First-principles data

At the DFT-HSE06 level, PdSn (space group No. 11) shows a density of states within about 0.4 eV of the Fermi level of 0.295 states/eV per atom.

At the DFT-r2SCAN level, Ti5CrMn6 (space group No. 71) (uniaxial [010] strain of -1.5%) shows a density of states within about 0.4 eV of the Fermi level of 0.931 states/eV per atom, an energy relative to the unstrained cell of 3.253 meV/atom and a uniaxial stress, positive in tension of -5.141 GPa.

According to DFT-PBEsol, CoRh (space group P-3m1) has a formation energy of 0.07 eV per atom.

At the GW (G₀W₀@r2SCAN) level, CdHg3Zn4Se8 (space group P3m1) (-1.6% biaxial strain in the (10-10) plane) shows a calculated smallest direct gap of 0.541 eV.

According to DFT-PBEsol, SrTaNO2 (space group No. 99) has a formation energy of -2.45 eV per atom.

According to PBEsol+D3, Sr2Au2PAs (space group No. 187) (uniaxial [11-20] strain of -1.2%) has a volume of 22.7 Å³ per atom.

At the r2SCAN+D3(BJ) level, InAl5P2As4 (space group No. 156) (-1.5% biaxial strain parallel to (0001), zero out-of-plane strain) shows an onset of strong absorption (10 per μm) of 3.127 eV, a reflectance at 589 nm of 27.99 %, a refractive index at 589 nm of 3.246, an extinction coefficient at 589 nm of 0.056, a refractive index at 193 nm of 1.581 and an extinction coefficient at 193 nm of 2.867.

According to DFT-PBEsol, UCuP2 (space group No. 139) (under biaxial strain of +4.5% in the (001) plane) has a net magnetic moment of 0.35 μB per atom. Experimentally, UCuP2 (I4/mmm) has a net moment of 0.245 μB/atom (by magnetic measurements, on a single crystal).

According to DFT-PBEsol, PbGeSeO6 (space group No. 149) (uniaxial [0001] strain of +0.75%) has a calculated smallest direct gap of 2.050 eV.

According to DFT-PBEsol, RhCuAl4 (space group No. 12) has a volume of 14.0 Å³ per atom.

According to DFT-PBEsol, cadmium orthosilicate (space group No. 55) has a calculated band gap of 1.01 eV.

According to DFT-PBEsol, Ti2TaMoC3 (space group No. 1) has a density of states within about 0.4 eV of the Fermi level of 0.409 states/eV per atom and an energy relative to the P-1 order with 80% unlike pairs of -4.577 meV/atom.

According to DFT-PBEsol, cubic zirconium nitride has an elastic constant C44 of 124.6 GPa, a Poisson's ratio (Hill average) of 0.250, a longitudinal speed of sound in a polycrystal of 8.108 km/s, a transverse speed of sound in a polycrystal of 4.683 km/s and an elastic Debye temperature of 679.9 K. Experimentally, it has a C44 of 138 GPa (rock salt), a Poisson's ratio of 0.25 and a Debye temperature of 515 K (B1, calorimetric, computed per mole of metal atoms, not per mole of all atoms, low-temperature specific heat).

According to DFT-PBEsol, Ir2TiCuAl2 (space group No. 99) has a density of states within about 0.4 eV of the Fermi level of 0.819 states/eV per atom.

At the vdW-DF level, MgTaRh2 (space group P4/mmm) shows a volume of 16.5 Å³ per atom.

According to PET-MAD-S 1.6 (machine-learned potential), GaAlB2P4 (space group No. 156) has a formation energy of -0.28 eV per atom.